1. NaSe(11-20) surface (P6_3/mmc), d_slab = 7.0 Å: PET-OMAD-S (machine-learned potential) surface energy per unit area 0.39 J m⁻²
2. La3Ru2Zn9 (C2/m), neutral interstitial La (La(i)), 28-atom supercell, referenced to the pure elements: r²SCAN+rVV10 energy of formation 1.99 eV
3. TaCu5 (P4/mmm), (110) surface, 7.7 Å film: hybrid DFT (HSE06) (remark: doubtful: it includes the strain energy of another functional's geometry) surface energy per unit area 1.77 J m⁻²
4. MgAl2GeN4 (Pm), N-site S (SN) (next to 1 Al, 1 Ge and 2 Mg), 1/16 substitution: DFT (PBEsol) energy of substitution 2.57 eV
5. Sc3URe8 (P3m1): DFT (PBEsol) E_f -0.17 eV/atom
6. HfTiPd (P4/mmm): DFT (PBEsol) density of states within about 0.4 eV of the Fermi energy 0.727 states/eV per atom
7. Mg3AuZn2 (P4/mmm), Zn-site Cd (CdZn), 1/8 substitution: optPBE-vdW energy of substitution 0.06 eV
8. Ti6Pt7Al16 (Fm-3m), Pt-site Ag (AgPt) (site 1 of 2), 1/7 substitution: hybrid DFT (HSE06) density of states within about 0.4 eV of the Fermi energy 0.228 states/eV per atom
9. Mg2CdHg4Te7 (R3m): hybrid DFT (HSE06) calculated maximum gap around the Fermi energy 0.581 eV, calculated E_gap (HOMO-LUMO) 0.581 eV
10. ordered Mg0.5Zn0.5Se (Cm), neutral Mg on the Zn site (MgZn) (site 2 of 3), 24-atom supercell, referenced to the pure elements: DFT (r2SCAN) energy of formation -1.25 eV
11. ordered Cs0.8K0.2Au(110) surface (P4/mmm), d_slab = 8.8 Å: TASK valence band maximum below the vacuum level 3.48 eV
12. Mg3RhPt2In3 (P-62m): DFT (PBEsol) density of states within about 0.2 eV of the Fermi energy 0.495 states/eV per atom
13. La4Ni8AgAuSb6 (I-42m): DFT (r2SCAN) density of states within about 0.4 eV of the Fermi energy 0.533 states/eV per atom, E_mix (ref. La2Ni4AuSb3 and La2Ni4AgSb3, both P-4m2) -0.595 meV atom⁻¹
14. Hg5ZnSeTe5 (P1), neutral interstitial Zn (Zn(i)), 36-atom supercell, referenced to the pure elements: DFT (PBEsol) (remark: doubtful) energy of formation 1.11 eV
15. SrPtO3(11-20) surface (R-3), d_slab = 11.1 Å: hybrid DFT (HSE06) EA 3.41 eV
16. HfTi5C3 (C2/m), neutral C vacancy (site 1 of 4), 36-atom cell: DFT (r2SCAN) average nearest-neighbor outward relaxation at the defect site 0.001 Å, largest displacement magnitude among host-lattice atoms 0.105 Å
17. RhTeBr (C2/m), two-dimensional structure, 2 monolayers: DFT-LDA CBM effective mass 0.31 m₀
18. Ti3B2 (P4/mbm), Ti-site vanadium (12-fold site), 1/18 substitution: TPSS (remark: doubtful: it includes the strain energy of another functional's geometry) energy of substitution -0.21 eV
19. Rb2PbO3 (Pnma): DFT (PBEsol) average volume per atom 20.1 Å3/atom; vs experiment: volume 20.16 Å³/atom (diffraction)
20. Sc2Zn(100) surface (I4/mmm), d_slab = 9.8 Å: HISS density of states within about 0.2 eV of the Fermi energy 0.678 states/eV per atom
21. B19 MoRh (Pmma): optB88-vdW density of states within about 0.2 eV of the Fermi energy 0.807 states/eV per atom, average Fermi velocity 5.077 10⁵ m/s
22. K2AuI5 (C2/m): mBEEF (remark: doubtful) hole effective mass mh* harmonically averaged over directions 0.258 m₀
23. Bi2S2Se (Immm): N12-SX calculated energy band gap 1.30 eV
24. Cs2ZnSnTe4 (I-42m): DFT-LDA hole effective mass mh* harmonically averaged over directions 0.490 m₀
25. C15 NbCr2 (Fd-3m), Na substituting for Nb, 1 in 8: GAM energy of substitution 5.25 eV
26. Ir5In3 (Cmmm), In-site Zn (ZnIn) (next to 2 In and 10 Ir), Zn doping level: 16.7%: r²SCAN+rVV10 density of states within about 0.4 eV of the Fermi energy 0.870 states/eV per atom
27. rock salt HfN: DFT (r2SCAN) bulk modulus B0 283 GPa; vs experiment: bulk modulus 260 GPa
28. La2MnIr3 (R-3m), Ag substituting for Ir, 1 in 12: HSEsol density of states within about 0.4 eV of the Fermi energy 0.497 states/eV per atom, spin polarization near the Fermi level 0.95 %, total spin magnetic moment of the cell 16.6 Bohr magnetons, maximum spin magnetic moment on a single atom 4.173 Bohr magnetons
29. Ti2TaZn6 (P6/mmm): r²SCAN+SOC calculated energy band gap 0.00 eV
30. SnSeO5 (C2/c): hybrid DFT (HSE06) average volume per atom 14.5 Å3/atom
31. Ge7Si3C4 (Cm), neutral Ge vacancy (site 5 of 7), 42-atom cell, from the pure elements: DFT-LDA (remark: doubtful: it includes the strain energy of another functional's geometry) energy of formation -0.25 eV
32. PdNb2Te6, Nb-site Ir (IrNb) in a sheet, 1/6 substitution: DFT (PBEsol) energy of substitution 1.82 eV